Simulation summary

| formula | space group | system | theory | remark | result | observed |
|---|---|---|---|---|---|---|
| rutile germanium dioxide | P42/mnm | - | PET-OMAD-S+D3(BJ) (machine-learned potential) | - | volume 9.3 Å³/atom | volume = 9.21 Å³/atom (diffraction) |
| Ru2CeSi2 | I4/mmm | -1% biaxial strain in the (001) plane | GGA-PBEsol | - | lattice constant a 4.113 Å; lattice constant c 9.676 Å; density 8.084 g/cm³; mean distance to the nearest neighbour 2.523 Å; shortest distance from Ru to its first shell of neighbours 2.361 Å; longest distance from Ru to its first shell of neighbours 2.361 Å | unstrained Ru2CeSi2 (I4/mmm): a = 4.185, c = 9.794 Å (diffraction) |
| Hg2MnLu | P4/mmm | -1% biaxial strain in the (100) plane | GGA-PBEsol | - | volume 19.9 Å³/atom | - |
| CdGeAs4N2 | P-6m2 | - | MACE-MPA-0 (machine-learned potential) | doubtful: it relaxed to a cell whose proportions differ from the given one's by over 8% | lowest optical phonon at the zone centre (negative if imaginary) -43.19 cm⁻¹ | - |
| InGaAs2 | Cm | - | GGA-PBEsol | - | volume 25.4 Å³/atom | - |
| ReNbS2Se2 | R3m | - | DFT-LDA | doubtful: the average over energy may be far from the value at the Fermi level itself, and can even change the other way | density of states within about 0.2 eV of the Fermi level 0.654 states/eV per atom | - |
| titanium orthosilicate (TiSiO4) | I-4 | - | MACE-MPA-0+D3(BJ) (machine-learned potential) | without LO-TO splitting | highest zone-center phonon 945 cm-1 | - |
| Al2Ni9Nb | P4/mmm | - | GGA-PBEsol | - | formation energy -0.44 eV/atom | - |
| AlNi2As | Pmc21 | -1% biaxial strain in the (010) plane | PET-OMat-S (machine-learned potential) | - | energy relative to the unstrained cell 1.489 meV/atom; mean in-plane stress, positive in tension -1.807 GPa | - |
| carbon (C) | Fd-3m | +5.4% shear strain between [110] and [001] | PBE+D3(BJ) | - | energy relative to the unstrained cell 29.64 meV/atom; shear stress 30.63 GPa | - |
| iron platinum (FePt) | R-3m | - | PW91 | - | density of states within about 0.2 eV of the Fermi level 0.744 states/eV per atom; mean Fermi velocity 4.554 10⁵ m/s; spin polarisation near the Fermi level -49.15 %; largest spin moment on one atom 2.860 μB | FePt (chemically ordered): ordered moment = 2.8 μB (for Fe, neutron diffraction) |
| Sn2Si3C2Ge3 | R3m | +2.4% biaxial strain in the (0001) plane | SevenNet-l3i5 (machine-learned potential) | - | energy relative to the unstrained cell 2.764 meV/atom; mean in-plane stress, positive in tension 0.998 GPa | - |